We ran DFT-r2SCAN on In₄Li₅ (space group #164) and found that its lattice constant a is 4.767 Å and its lattice constant c is 8.832 Å. When HfO₂ (space group #14) (monoclinic baddeleyite phase, a < b < c, β = 100°) is calculated with DFT-PBEsol, the lattice constant a is 5.096 Å, the lattice constant b is 5.178 Å, the lattice constant c is 5.265 Å and the cell angle β is 99.64 degrees. We ran DFT-PBEsol on perovskite (BaTiO₃)_8 containing 3 substitutional Zr at Ti positions (a single stress-free quasirandom cell with Cm symmetry, pseudocubic lattice constants a ≤ b ≤ c) (remark: not checked against measurements) and found that its lattice constant a is 4.034 Å, its lattice constant b is 4.092 Å, its lattice constant c is 4.092 Å, its volume per formula unit is 67.55 Å³, its mean bond angle at the anions that join octahedra is 173.4 degrees and its largest deviation of a cell angle from 90° is 0.3 degrees. We ran DFT-r2SCAN on BePd₂ (space group #139) and found that its lattice constant a is 2.754 Å and its lattice constant c is 9.793 Å. When BePd2 (I4/mmm) is measured, a = 2.75, c = 9.715 Å (295 K, powder X-ray diffraction). When polar orthorhombic ZrO₂ (space group 29) with cation-site Ga at 6.25% and compensating O vacancies on 1.56% of the O sublattice (zero stress, one Zr₃₀Ga₂O₆₃ special quasirandom structure (SQS)) is calculated with DFT-r2SCAN (remark: not checked against measurements), the lattice constant a is 5.281 Å, the lattice constant b is 5.062 Å and the lattice constant c is 5.091 Å. We ran DFT-r2SCAN on AlN:Ge with compensating cation vacancies, layered hexagonal with the layers fixed flat, cation-site fractions 18.8% Ge and 6.25% vacant (zero stress, one Al₃₆Ge₉N₄₈ special quasirandom structure (SQS)) (remark: not checked against measurements) and found that its lattice constant a is 3.282 Å and its lattice constant c is 4.239 Å. We ran DFT-PBEsol on NaTaO₃ (perovskite) ((001) film, +1% epitaxial strain, P21/m structure, pseudocubic cell with a ≤ b) (remark: not checked against measurements) and found that its lattice constant a is 3.929 Å, its lattice constant b is 3.929 Å, its lattice constant c is 3.876 Å, its volume per formula unit is 59.85 Å³, its mean bond angle at the anions that join octahedra is 160.1 degrees and its largest deviation of a cell angle from 90° is 0.4 degrees. We ran r2SCAN+rVV10 on zinc blende AlN doped with 8.33% Er on the cation sites (zero stress, one Al₄₄Er₄N₄₈ special quasirandom structure (SQS)) (remark: not checked against measurements) and found that its lattice constant a is 4.434 Å. When rs-GaN with 4.17 cation% Ca and 4.17 cation% Ti (zero stress, one Ga₄₄Ca₂Ti₂N₄₈ special quasirandom structure (SQS)) is calculated with r2SCAN+rVV10 (remark: not checked against measurements), the lattice constant a is 4.243 Å. We ran r2SCAN+rVV10 on Ti-substituted Pca2₁ ZrO₂, 6.25% of cation sites ((111) film, εxx = εyy = +2%, single SQS cell (Zr₃₀Ti₂O₆₄)) (remark: not checked against measurements) and found that its lattice constant a is 5.328 Å, its lattice constant b is 5.076 Å and its lattice constant c is 5.095 Å. When BiLi (space group #123) is calculated with DFT-r2SCAN, the lattice constant a is 3.3302 Å and the lattice constant c is 4.3097 Å. Experimentally, it has a = 3.37, c = 4.26 Å (α). When polar orthorhombic (Pca21) Hf0.5Zr0.5O2 with Ba on 6.25% of the cation sites and compensating vacancies on 3.12% of the O sites (stress-free, one quasi-random Hf15Zr15Ba2O62 cell) is calculated with DFT-PBEsol (remark: not checked against measurements), the lattice constant a is 5.286 Å, the lattice constant b is 5.033 Å and the lattice constant c is 5.115 Å. We ran r2SCAN+rVV10 on layered hexagonal (held flat) Al0.67Sc0.33N with Ge on 12.5% of the cation sites and compensating vacancies on 4.17% of the cation sites (stress-free, one quasi-random Al24Sc16Ge6N48 cell) (remark: not checked against measurements) and found that its lattice constant a is 3.438 Å and its lattice constant c is 4.312 Å. We ran r2SCAN+rVV10 on AlN with dual cation substitution by Mg (25%) and Mo (8.33%) in the layered-hexagonal (h-BN-type) phase, layers held planar (zero stress, one Al₃₂Mg₁₂Mo₄N₄₈ special quasirandom structure (SQS)) (remark: not checked against measurements) and found that its lattice constant a is 3.382 Å and its lattice constant c is 4.223 Å. When AgLi₂Sn₂ (space group #141) is calculated with DFT-r2SCAN, the lattice constant a is 4.574 Å and the lattice constant c is 20.123 Å. Measurements on it find a = 4.563, c = 20.182 Å (single crystal, single-crystal X-ray diffraction). We ran DFT-r2SCAN on LiPd (space group #187) and found that its lattice constant a is 2.7716 Å and its lattice constant c is 4.1253 Å. When it is measured, a = 2.751, c = 4.227 Å (diffraction). When polar orthorhombic (Pca21) Hf0.5Zr0.5O2 ((011) film at +3% biaxial strain, one quasi-random Hf16Zr16O64 cell) is calculated with DFT-PBEsol (remark: not checked against measurements), the lattice constant a is 5.400 Å, the lattice constant b is 5.046 Å and the lattice constant c is 5.086 Å. When perovskite SrTiO3 with 3 Ca for Sr in 8 formula units (one quasi-random cell, stress-free, space group Pm, pseudocubic axes a ≤ b ≤ c) is calculated with DFT-PBEsol (remark: not checked against measurements), the lattice constant a is 3.850 Å, the lattice constant b is 3.869 Å, the lattice constant c is 3.875 Å and the volume per formula unit is 57.72 Å³. When the Ruddlesden-Popper form of Sr₂TiO₄ ((001) film, +0.5% epitaxial strain, I4/mmm phase, ideal RP cell axes, a ≤ b) is calculated with DFT-PBEsol (remark: not checked against measurements), the lattice constant a is 3.891 Å, the lattice constant b is 3.891 Å, the lattice constant c is 12.457 Å, the volume per formula unit is 94.32 Å³ and the mean bond angle at the anions that join octahedra is 180.0 degrees. When wurtzite Al0.75Sc0.25N with compensating vacancies on 4.17% of the cation sites and compensating vacancies on 4.17% of the N sites (stress-free, one quasi-random Al34Sc12N46 cell) is calculated with DFT-PBEsol, the lattice constant a is 3.255 Å and the lattice constant c is 4.920 Å. We ran r2SCAN+rVV10 on rock salt Ga0.75Sc0.25N with Lu on 12.5% of the cation sites (stress-free, one quasi-random Ga30Sc12Lu6N48 cell) (remark: not checked against measurements) and found that its lattice constant a is 4.369 Å. We ran r2SCAN+rVV10 on zinc blende GaN with Ca on 12.5% of the cation sites and Hf on 12.5% of the cation sites (stress-free, one quasi-random Ga36Ca6Hf6N48 cell) (remark: not checked against measurements) and found that its lattice constant a is 4.636 Å. We ran DFT (LDA) on rutile TiO2 with 5 Zr for Ti in 8 formula units (one quasi-random cell, stress-free, space group Imm2, the ideal rutile cell's axes a ≤ b) (remark: not checked against measurements) and found that its lattice constant a is 4.729 Å, its lattice constant b is 4.729 Å, its lattice constant c is 3.111 Å, its volume per formula unit is 34.79 Å³ and its largest deviation of a cell angle from 90° is 0.4 degrees. When wurtzite-structure GaN containing 12.5 at.% strontium and 12.5 at.% hafnium relative to total cations (zero stress, one Ga₃₆Sr₆Hf₆N₄₈ special quasirandom structure (SQS)) is calculated with DFT-PBEsol (remark: not checked against measurements), the lattice constant a is 3.332 Å and the lattice constant c is 5.315 Å.